Computed values

Crystal  Space group  System  Theory  Remark  Calculated band gap [eV]  measured
MgSnSTe  R3m  (11-20) surface, 10.1 Å film  DFT-PBE  -  0.60  -
WAlN2  P3m1  (11-20) surface, 7.4 Å film  DFT-PBE  -  0.00  -
tantalum hemicarbide  No. 227  (001)-oriented surface, 4.4 Å thin film  DFT-r2SCAN  -  0.00  bulk Ta2C (hexagonal L'3 type, P63/mmc): band gap = 0 eV (a metal, no gap)
MoWSe4  No. 12  -  HSE06@PBE  -  1.23  Mo0.5W0.5Se2 (monolayer, P63/mmc): optical gap = 1.63 eV (monolayer, 12 K, photoluminescence)
10H-lead iodide  -  -  HSE06@PBE  -  2.88  PbI2 (P-3m1): band gap = 2.55 eV (a direct gap, at about 4 K, from the exciton series)
Ni3Sn-type CdMg3  -  -  PW91  -  0.00  -
AgGaBr4  C2/m  sheet, 2 layers  HSE06@PBE  -  2.41  -
Li2RbH3  No. 164  (11-20)-oriented surface, 5.0 Å thin film  DFT-HSE06  doubtful: the cells may differ in a second way, such as a distortion that only some of them made, so their differences needn't come from the stated change  3.66  -
KHg2  Imma  (110) surface, 4.5 Å film  revPBE  -  0.00  bulk KHg2 (Imma): band gap = 0 eV (a metal, no gap)
RbCsCl2  No. 123  -  DFT-r2SCAN  -  5.72  -
TiHf2C3  No. 164  (10-10)-oriented surface, 5.6 Å thin film  DFT-r2SCAN  -  0.00  -
Zn2AsBr  P2  -  DFT (LDA)  -  0.30  -
AuRbI3  No. 12  -  HSE06@PBE  -  1.19  band gap = 1.11 eV (distorted double perovskite, monoclinic, powder absorption spectroscopy)
BaZrFe4P4  C2/m  (010) surface, 5.7 Å film  DFT-PBEsol  doubtful  0.00  -
SnGe3F8  No. 5  -  HSE06@PBE  -  4.71  -
LiCsBrCl  No. 129  -  DFT-PBE  -  4.14  -
zinc-blende AlAs  F-43m  -  HSEsol  -  2.04  band gap = 2.16 eV
MnIr  No. 123  (110)-oriented surface, 3.7 Å thin film  DFT-PBEsol  -  0.00  -
Ge2SSe  Pmc21  sheet, 1 layer  rev-vdW-DF2  -  1.31  bulk Ge2SSe (alloy, Pnma): band gap = 1.28 eV (optical absorption)
GeSiO4  No. 31  -  HSE06@PBE  -  4.86  -
wurtzite zinc telluride  -  (11-20)-oriented surface, 6.5 Å thin film  HSE06@PBE  -  2.77  ZnTe (P63mc): optical gap = 3.13 eV (nanostructure, 1.5 nm, (11-20) face, UV-Vis absorption)
Ti3CN2  No. 164  (10-10)-oriented surface, 7.9 Å thin film  DFT-r2SCAN  -  0.00  -
BN  P-6m2  -  HSEsol  -  5.59  optical gap = 6.04 eV (deep-UV cryogenic micro-photoluminescence of the exciton)
hcp rhodium  -  (11-20)-oriented surface, 8.2 Å thin film  DFT-PBEsol  -  0.00  bulk Rh (phase not stated): band gap = 0 eV (a metal, no gap)